Calculated properties

formula, space group, system, functional, remark, result, experiment
CaC2-II, C2/c, "substitutional N on the C site, substituted fraction x = 1/16", RPBE, doubtful: it includes the strain energy of another functional's geometry, substitutional energy -0.84 eV, -
indium gallium arsenide In2GaAs3, P3m1, "neutral Ga antisite on the In site (site 2 of 2), relative to the pure elements, supercell of 24 atoms", GGA-PBE, doubtful: it includes the strain energy of another functional's geometry, E_form -0.34 eV, -
tantalum niobium nitride TaNbN2, Pm, -, GGA-PBE, -, unit-cell edge length a 5.912 Å; unit-cell parameter b 2.891 Å; lattice parameter c 7.822 Å, -
intermetallic Pd3In, -, "(100)-oriented film, thickness ≈ 8 Å, indexed as {110} in the underlying tetragonal cell, Mg substituted for the outermost In", GGA-PBEsol, -, average nearest-neighbor distance ⟨d_NN⟩ 2.705 Å; z_max − z_min of the atomic positions 6.027 Å; substituent–host NN distance in the slab 2.721 Å, -
diamond cubic Si, -, "(111) face, 9.4 Å film with H-terminated surfaces", HSEsol, -, calculated direct band gap 2.546 eV, "Si (Fd-3m): smallest direct gap = 3.29 eV (at 300 K, by electroreflectance, on a single crystal)"
HfZrGe2O8, Cm, -, GGA-PBEsol, -, "mass per unit volume 5.839 g/cc; average nearest-neighbor distance ⟨d_NN⟩ 1.842 Å; unit-cell edge length a 12.03 Å; unit-cell parameter b 3.863 Å; lattice parameter c 7.148 Å; ∠(a, c) of the conventional cell 111.6 degrees", -
In2PBr, Pmn21, "two-dimensional structure, 2-layer slab", HSE06@PBE, "doubtful: the k-points may have missed a band edge, or a crossing of bands", calculated direct band gap 1.678 eV, -
intermetallic YAuPb, F-43m, "(110) face, 11.9 Å thick layer", PET-MAD-S 1.6 (machine-learned potential), -, specific surface energy 1.08 J/m², -
cobalt nickel silicide CoNiSi4, R-3m, -, SevenNet-l3i5 (machine-learned potential), -, volume 13.0 Å³ per atom, -
Cd2NF, R-3m, "neutral Cd vacancy, relative to the pure elements, supercell of 28 atoms", LDA, doubtful: it includes the strain energy of another functional's geometry, E_form 1.46 eV, -
tantalum niobium carbide TaNbC2, P4/mmm, -, revTPSS, -, electronic DOS in a window of about ±0.4 eV centered on the Fermi energy 0.332 states/eV per atom, -
SiGe, I-4m2, "substitutional B on the Si site (next to 2 Ge and 2 Si), substituted fraction x = 1/15", GGA-PBEsol, -, unit-cell edge length a 3.885 Å; lattice parameter c 16.44 Å; mean distance between the dopant and its 4 nearest neighbours 2.090 Å; volume change per atom -2.971 %, -
potassium telluride K5Te3, P-1, "substitutional P on the Te site (10-fold site), substituted fraction x = 1/12", GGA-PBE, doubtful, substitutional energy 2.67 eV, -
GaAlAsSb, P3m1, "(11-20) face, 4.2 Å thick layer", HSE06@PBE, -, conduction band minimum below the vacuum level 3.46 eV, -
nickel sulfide Ni3S4, I41/amd, "substitutional Ga on the Ni site (6-fold site), substituted fraction x = 1/12", GGA-PBEsol, -, unit-cell edge length a 6.624 Å; lattice parameter c 9.370 Å; mean distance between the dopant and its 6 nearest neighbours 2.375 Å; volume change per atom 2.030 %, -
wurtzite AlAs, P63mc, "(10-10) surface, 13.9 Å film", GGA-PBEsol, -, conduction band minimum below the vacuum level 3.96 eV, "AlAs (zincblende, F-43m): electron affinity = 3.5 eV (298 K)"
intermetallic FePd2Ni4, C2/m, -, PET-OMat-S (machine-learned potential), without LO-TO splitting, maximum zone-center phonon frequency (no LO-TO splitting) 265 1/cm, -
Cd2HgZn2Te5, Cm, -, r²SCAN, -, average distance d_avg from Cd to the 4 nearest atoms 2.825 Å; average distance d_avg from Hg to the 4 nearest atoms 2.835 Å, -
lutetium indium tantalum oxide LuInTa2O8, P2, -, optB88-vdW, -, calculated largest energy gap near the Fermi level 3.649 eV; calculated energy gap between occupied and unoccupied states 3.649 eV, -
intermetallic Fe2Co3Ni3, P-4m2, -, LDA, doubtful, electronic DOS in a window of about ±0.4 eV centered on the Fermi energy 0.994 states/eV per atom, -
BaSrHfZrO6, I-4, "(100) face, 11.7 Å thick layer", GGA-PBEsol, -, conduction band minimum below the vacuum level 2.16 eV, -
HfNF, Pmn21, -, GGA-PBE, -, unit-cell edge length a 3.327 Å; unit-cell parameter b 4.978 Å; lattice parameter c 5.072 Å; mass per unit volume 8.362 g/cc; average nearest-neighbor distance ⟨d_NN⟩ 2.122 Å; minimum interatomic distance 2.031 Å, -
Ti5SnN6, C2/m, "Pb substituting for Ti (site 1 of 3), 1 in 10", GGA-PBE, -, unit-cell edge length a 17.25 Å; unit-cell parameter b 3.047 Å; lattice parameter c 5.486 Å; mean distance between the dopant and its 6 nearest neighbours 2.672 Å; volume change per atom 14.22 %, -
aluminum nitride AlN, Fm-3m, "(001) face, 6.1 Å thick layer", PBE0@PBE, -, ionization energy 6.08 eV, "AlN (P63mc): ionisation energy = 9.5 eV (air-exposed epitaxial film, unchanged after sputter and anneal, synchrotron ARUPS)"
Ti4CN3, Pmmm, "neutral N antisite on the C site, relative to the pure elements, supercell of 32 atoms", LDA, -, E_form -2.40 eV, -
GaAlBiAs, I212121, -, PET-OMat-S (machine-learned potential), -, volume 28.2 Å³ per atom, -
AlIn3BP5, Cm, -, GGA-PBE, -, directional harmonic mean hole mass ⟨1/m_h*⟩⁻¹ 0.197 mₑ, -
zircon-type ScPO4, -, "(110) face, 4.7 Å thick layer", PW91, -, calculated direct band gap 4.080 eV, -
Sc2Pb, P63/mmc, "(10-10) surface, 17.8 Å film", GGA-PBE, -, specific surface energy 0.99 J/m², -
lanthanum yttrium tantalum oxide LaYTa2O8, P2, -, GGA-PBE, -, ΔE_f -3.26 eV atom⁻¹, -
GaPO4, I-4, "(100) face, 9.9 Å thick layer", PW91, -, conduction band minimum below the vacuum level 5.24 eV, -
indium gallium sulfide InGaS3, Cc, -, PET-OMAD-S (machine-learned potential), -, bulk modulus B_0 25 GPa, -